Simulation summary

Na2Al2As3 (P2_1/c, no. 14), -2.4% (010) biaxial strain by PBEsol => atomic volume 21.7 Å^3/atom; vs experiment: unstrained Na2Al2As3 (P21/c): volume 22.70 Å³/atom (diffraction)
Cs4KCuO2Se (P4/mmm, no. 123) by SevenNet-l3i5 (machine-learned potential) => atomic volume 35.6 Å^3/atom